Calculated properties

[HISS] Rb3NbSe3Te [R3m]: computed max. energy gap near EF = 2.881 eV, computed ε(lowest unoccupied) − ε(highest occupied) = 2.881 eV
[DFT-LDA] rhombohedral ScInO3 [R3], substitutional phosphorus impurity at the oxygen site (site 2 of 2), 1 in 24: computed max. energy gap near EF = 1.107 eV, computed ε(lowest unoccupied) − ε(highest occupied) = 0.258 eV
[GW (G0W0 from r²SCAN)] tetragonal MgSc6SnN8 [P-42m]: computed max. energy gap near EF = 2.951 eV, computed ε(lowest unoccupied) − ε(highest occupied) = 2.951 eV
[r²SCAN+D3(BJ)-ATM] rhombohedral Mg3WO6 [R-3], substitutional molybdenum impurity at the tungsten site (site 1 of 2), 1 in 4: computed max. energy gap near EF = 3.072 eV, computed ε(lowest unoccupied) − ε(highest occupied) = 3.072 eV
[HISS] orthorhombic NbVO5 [Pnma], substitutional sulfur impurity at the oxygen site (site 4 of 4), 1 in 20: computed max. energy gap near EF = 2.719 eV, computed ε(lowest unoccupied) − ε(highest occupied) = 2.719 eV
[r²SCANh] cubic LiZrRhPb [F-43m], substitutional tin impurity at the lead site, 1 in 8: computed max. energy gap near EF = 1.801 eV, computed ε(lowest unoccupied) − ε(highest occupied) = 1.801 eV
[HSE] cubic Rb2KCoH6 [Fm-3m], substitutional strontium impurity at the rubidium site, 1 in 8: computed max. energy gap near EF = 4.150 eV, computed ε(lowest unoccupied) − ε(highest occupied) = 0.000 eV
[HSE] triclinic Sn3PO4F3 [P1]: computed max. energy gap near EF = 4.923 eV, computed ε(lowest unoccupied) − ε(highest occupied) = 4.923 eV [experiment: Sn3PO4F3 (R3): band gap = 4.31 eV (powder, 295 K, diffuse reflectance)]
[B3PW91] BaMgSi [Pnma], neutral Si vacancy, 24-atom cell (remark: doubtful): computed max. energy gap near EF = 0.424 eV
[GGA-PBEsol] monoclinic Hg2As3Br [C2/c]: computed max. energy gap near EF = 0.853 eV, computed ε(lowest unoccupied) − ε(highest occupied) = 0.853 eV
[MS1] monoclinic Bi3SbSe3Te3 [Cm]: computed max. energy gap near EF = 0.433 eV, computed ε(lowest unoccupied) − ε(highest occupied) = 0.433 eV
[HSE] orthorhombic In2Ga3AlAs6 [Pmm2]: computed max. energy gap near EF = 1.045 eV, computed ε(lowest unoccupied) − ε(highest occupied) = 1.045 eV
[HSE] wurtzite indium phosphide, substitutional antimony impurity at the phosphorus site, 5.56% Sb: computed max. energy gap near EF = 1.270 eV, computed ε(lowest unoccupied) − ε(highest occupied) = 1.270 eV [experiment: InP (P63mc): band gap = 1.42 eV (nanostructure, 300 K, photoluminescence)]
[HSE] CN [Pnnm], Se substituting for C, 6.25% Se: computed max. energy gap near EF = 2.509 eV, computed ε(lowest unoccupied) − ε(highest occupied) = 2.509 eV
[HSE] FeGa3 [P42/mnm]: computed max. energy gap near EF = 0.941 eV, computed ε(lowest unoccupied) − ε(highest occupied) = 0.941 eV
[HSE] monoclinic Mg2CdZn2O5 [C2], neutral oxygen monovacancy (next to 2 Mg and 2 Zn), 30-atom cell: computed max. energy gap near EF = 2.578 eV, computed ε(lowest unoccupied) − ε(highest occupied) = 2.578 eV
[PBE0] Na2CdSnBr6 [R3], neutral Br-on-Na antisite (site 1 of 2), 30-atom cell: computed max. energy gap near EF = 3.077 eV, computed ε(lowest unoccupied) − ε(highest occupied) = 3.077 eV
[HSE] monoclinic aluminum niobate, substitutional tantalum impurity at the niobium site, 1 in 6: computed max. energy gap near EF = 5.162 eV, computed ε(lowest unoccupied) − ε(highest occupied) = 5.162 eV
[HSE] SrMg3SnN4 [Cm], neutral Mg vacancy (site 3 of 3), 27-atom cell (remark: doubtful): computed max. energy gap near EF = 0.510 eV
[r²SCAN+D3(BJ)] triclinic Sb6S2Se4Te3 [P1]: computed max. energy gap near EF = 0.404 eV, computed ε(lowest unoccupied) − ε(highest occupied) = 0.404 eV
[optPBE-vdW] rhombohedral Ge2Bi2Te5 [R3m], substitutional antimony impurity at the bismuth site (site 2 of 2), 1 in 8: computed max. energy gap near EF = 0.308 eV, computed ε(lowest unoccupied) − ε(highest occupied) = 0.308 eV
[HSEsol] monoclinic Al2TaNbO8 [C2], neutral aluminum monovacancy (site 1 of 2), 24-atom cell: computed max. energy gap near EF = 1.885 eV, computed ε(lowest unoccupied) − ε(highest occupied) = 0.559 eV, net spin magnetization integrated over the cell = 3 μB, maximum local spin moment = 0.717 μB
[evGW@r²SCAN] magnesium metagermanate ilmenite: computed max. energy gap near EF = 7.356 eV, computed ε(lowest unoccupied) − ε(highest occupied) = 7.356 eV [experiment: MgGeO3 (Pbca): optical gap = 5.68 eV (polycrystal, 295 K, diffuse reflectance)]
[HSE] triclinic Cs2Al2P2O9 [P-1], substitutional zinc impurity at the aluminum site, 1 in 4: computed max. energy gap near EF = 4.486 eV, computed ε(lowest unoccupied) − ε(highest occupied) = 1.619 eV, net spin magnetization integrated over the cell = 1 μB, maximum local spin moment = 0.785 μB